Computed values

K₂BeMnCl₆ (#155)
functional: r²SCAN+U+rVV10
Mn local moment: 4.27 μB

CaRhPd (Imma)
functional: DFT (r2SCAN)
Rh local moment: 0.22 μB

CoPt (I41/amd)
functional: DFT (r2SCAN)
Co local moment: 2.14 μB
Pt local moment: 0.42 μB
experiment: CoPt (P4/mmm): ordered moment = 1.7 μB (for Co, on a powder), ordered moment = 0.25 μB (powder, for Pt, neutron diffraction)

Cs2Eu(CO3)2 (R-3m)
functional: DFT (r2SCAN)
Eu local moment: 6.75 μB

Li₂Cr₃WO₈ (#9)
functional: r²SCAN+U
W local moment: 0.45 μB

CrMnRuSb (F-43m)
functional: DFT (r2SCAN)
Cr local moment: -2.88 μB
Mn local moment: 3.89 μB
Ru local moment: 0.56 μB
Sb local moment: 0.09 μB

MgCm2VO6 (C2/m)
functional: r²SCAN+U
V local moment: 0.78 μB

Fe₃Rh₂Pd (#123)
functional: DFT (r2SCAN)
Rh local moment: 1.03 μB
Pd local moment: 0.39 μB

CaMnIrSi2 (I-4m2)
functional: DFT (r2SCAN)
Ca local moment: -0.04 μB
Mn local moment: 2.93 μB
Ir local moment: -0.03 μB
Si local moment: -0.08 μB

LiGdW₂O₈ (lithium gadolinium tungstate) (#2)
functional: DFT (r2SCAN)
Gd local moment: 6.88 μB

Y₂TaMnSi₂ (#115)
functional: DFT (r2SCAN)
Y local moment: 0.12 μB
Ta local moment: -0.35 μB
Mn local moment: 3.18 μB
Si local moment: -0.05 μB

Fe₆OF₁₁ (#38)
functional: r²SCAN+U
O local moment: 0.28 μB

SrMnIrSi₂ (#119)
functional: DFT (r2SCAN)
Sr local moment: -0.03 μB
Mn local moment: 3.03 μB
Ir local moment: -0.09 μB
Si local moment: -0.09 μB

Sc2Cu2Zn (Immm)
functional: DFT (r2SCAN)
Sc local moment: 0.05 μB

Ba₄Bi₃CuO₁₂ (#229)
functional: DFT (r2SCAN)
Cu local moment: 0.46 μB

CrCo₂Ni (#123)
functional: DFT (r2SCAN)
Cr local moment: 2.75 μB
Co local moment: -1.48 μB
Ni local moment: -0.14 μB

La₂CdIn (#225)
functional: DFT (r2SCAN)
La local moment: 0.20 μB
Cd local moment: 0.07 μB
In local moment: -0.06 μB

LiInUCl6 (P-31c)
functional: r²SCAN+U
U local moment: 1.89 μB

NpFeRh₂ (#123)
functional: DFT (r2SCAN)
Np local moment: -3.08 μB
Fe local moment: 3.14 μB
Rh local moment: 0.45 μB

RbTl₂CeI₈ (#2)
functional: r²SCAN+rVV10
Ce local moment: 0.39 μB

Mn₁₂Rh₄N (#10)
functional: DFT (r2SCAN)
N local moment: -0.06 μB

CuNi₂IrO₆ (#1)
functional: r²SCAN+U
Cu local moment: 0.60 μB
Ir local moment: -0.91 μB

Cs2Pu2HfSe6 (C2/m)
functional: r²SCAN+rVV10
Pu local moment: 4.81 μB

Fe₂Ir (#12)
functional: DFT (r2SCAN)
Ir local moment: 0.79 μB